{"formula": "GeYSbTe₄", "case": "neutral Sb(Y) in a sheet, 28-atom simulation cell", "xc": "PBE", "remark": "doubtful", "WF [eV]": 3.94}
{"formula": "Nb2C", "sg": "Pnma", "case": "(100) surface, 10.9 Å film", "xc": "PBEsol", "electronic density of states near the Fermi level (within about 0.2 eV) [states/eV per atom]": 0.710}
{"formula": "HfTaC₂", "sg": "P4/mmm, no. 123", "case": "P(C) (next to 2 Hf and 4 Ta), 1 out of 16", "xc": "r2SCAN", "electronic density of states near the Fermi level (within about 0.4 eV) [states/eV per atom]": 0.228}
{"formula": "CdZnBr4", "sg": "C2/m", "case": "sheet, 1 layer", "xc": "PBE+D3(BJ)", "VBM depth below vacuum [eV]": 7.07}
{"formula": "In₂Ga₃AlN₆", "sg": "P3m1, no. 156", "case": "neutral Vac(In) (site 1 of 2), 36-atom simulation cell, with respect to the elemental phases", "xc": "r²SCAN+D4", "ΔE_f [eV]": 5.99}
{"formula": "CeAgCuGe₂", "sg": "I-4m2, no. 119", "xc": "MACE-MPA-0 (machine-learned potential)", "volume per atom [Å³ per atom]": 19.2}
{"formula": "MoSe2", "sg": "P21/m", "xc": "vdW-DF", "remark": "doubtful: it includes the strain energy of another functional's geometry", "E_f [eV per atom]": -0.46, "observed": "MoSe2 (P63/mmc): formation enthalpy -234.2 kJ/mol (powder, 298.15 K, fluorine-combustion calorimetry)"}
{"formula": "GaB5Sb5As", "sg": "Cm", "xc": "MACE-MPA-0 (machine-learned potential)", "compression modulus [GPa]": 99}
{"formula": "Nb₂TiC₃", "sg": "Immm, no. 71", "case": "(010) facet, thickness t = 4.4 Å", "xc": "PET-OMat-S (machine-learned potential)", "surface energy per unit area [J m⁻²]": 1.51}
{"formula": "Y₂C electride", "sg": "R-3m, no. 166", "case": "(11-20) facet, thickness t = 7.1 Å", "xc": "PBEsol", "WF [eV]": 2.79, "observed": "Y2C (R-3m): work function 2.9 eV (polycrystal, photoelectron spectroscopy)"}
{"formula": "BaBiO₂Cl", "sg": "Cmcm, no. 63", "case": "(100) facet, thickness t = 11.6 Å", "xc": "r²SCANh", "E_vac − E_CBM [eV]": 3.64}
{"formula": "PbSbAsO₆", "sg": "P312, no. 149", "case": "(11-20) facet, thickness t = 10.4 Å", "xc": "r2SCAN", "VBM depth below vacuum [eV]": 7.54}
{"formula": "WN", "sg": "P6₃mc, no. 186", "case": "(10-10) facet, thickness t = 7.6 Å", "xc": "PBE", "average distance from each atom to its closest neighbor [Å]": 1.986, "z_max − z_min of the slab's atomic positions [Å]": 5.981, "shortest interatomic contact [Å]": 1.929}
{"formula": "RuNiSi₂", "sg": "P2₁, no. 4", "xc": "PBEsol", "polycrystalline shear modulus in the Voigt-Reuss-Hill approximation [GPa]": 104.8, "E_Hill [GPa]": 273.4, "polycrystalline Poisson's ratio ν (Hill average)": 0.304, "polycrystalline longitudinal sound velocity [km/s]": 7.047, "transverse wave speed c_T in a polycrystalline solid [km/s]": 3.740, "Θ_D (elastic) [K]": 544.1}
{"formula": "MoRe₃S₄Te₄", "sg": "R3m, no. 160", "case": "Bi(Mo), 1 out of 4", "xc": "r2SCAN", "electronic density of states near the Fermi level (within about 0.4 eV) [states/eV per atom]": 0.282}
{"formula": "ferroelectric LiTaO3", "sg": "R3c", "case": "(11-20) surface, 10.4 Å film", "xc": "PBE", "VBM depth below vacuum [eV]": 6.65}
{"formula": "MgZnSSe", "sg": "P3m1, no. 156", "xc": "PBEsol", "volume per atom [Å³ per atom]": 22.5}
{"formula": "Nb₂SC", "sg": "Imm2, no. 44", "xc": "PET-MAD-S 1.6 (machine-learned potential)", "remark": "without LO-TO splitting", "highest phonon wavenumber at q = 0 (without LO–TO splitting) [cm^-1]": 527}
{"formula": "Li₅CuNb₂S₈", "sg": "P-4m2, no. 115", "case": "dopants far apart", "xc": "PBEsol", "defect–defect interaction energy (negative if attractive) [eV]": 0.129}
{"formula": "TiGaAl", "sg": "I-4m2, no. 119", "case": "Zn(Al) (next to 8 Al and 4 Ti), 1 out of 8", "xc": "LDA", "remark": "doubtful: it includes the strain energy of another functional's geometry", "ΔE_sub [eV]": 0.16}
{"formula": "ordered W₀.₂₅Mo₀.₇₅S₂", "sg": "Imm2, no. 44", "case": "Fe(Mo) (site 1 of 2), 1 out of 6", "xc": "PBEsol", "net μ_spin per cell [μB]": 2, "maximum spin magnetic moment on a single atom [μB]": 1.935}
{"formula": "ordered Si₀.₅Sn₀.₅", "sg": "R3m, no. 160", "case": "Bi(Sn) (site 4 of 5), dopant: Bi, 5%", "xc": "PBE", "remark": "doubtful", "electronic density of states near the Fermi level (within about 0.4 eV) [states/eV per atom]": 0.154}
{"formula": "GeSb₂Se₂Te₂", "sg": "R-3m, no. 166", "case": "As(Se), 1 out of 8", "xc": "PBEsol", "electronic density of states near the Fermi level (within about 0.4 eV) [states/eV per atom]": 0.328}
{"formula": "CsCl-type ZrRu", "case": "neutral Vac(Ru), Zr-rich case, periodic cell with 32 atoms", "xc": "PBE", "ΔE_f [eV]": 0.64}